DFT results

Task: estimate the HSE06@PBE result for YInN$_{2}$ [P-3m1, trigonal] (pressurized to 8 GPa).
Answer: computed band-gap energy 1.9 eV

Q: What does HSE06@PBE give for ordered Sn$_{0.5}$Ge$_{2.5}$N$_{4}$ [R-3m, rhombohedral] ((11-20) plane strained biaxially by -1.6%)?
A: The computed band-gap energy is 2.7 eV.

Experimentally, Ba2BiTaO6 (R-3) has a band gap of 3.2 eV (film, 40 nm, optical absorption).
Q: What does GGA-PBEsol give for cubic Ba2BiTaO6 [Fm-3m]?
A: The computed band-gap energy is 2.6 eV.

Measurements on unstrained ZrN (Fm-3m) find a band gap of 0 eV (a metal, no gap).
Q: What does GGA-PBEsol give for ZrN [P63/mmc] (-1.6% biaxial strain in the (0001) plane)?
A: The computed band-gap energy is 0.0 eV.